DFT results

In experiments on BN (F-43m), the volume is 5.91 Å³/atom (diffraction). At the PET-MAD-S 1.6 (machine-learned potential) level, BN (boron nitride) (space group F-43m, cubic) shows a volume of 6 Å³/atom. As measured, NbIr3 (Pm-3m) has a volume of 14.72 Å³/atom (diffraction). At the PBEsol level, L12 NbIr3 shows a volume of 15 Å³/atom. At the PET-OMAD-S (machine-learned potential) level, CdZnTe2 (space group R3m) shows a volume of 31 Å³/atom. In experiments on Mg2Pb (Fm-3m), the volume is 26.38 Å³/atom (293 K, diffraction). According to PBEsol, antifluorite magnesium plumbide has a volume of 27 Å³/atom.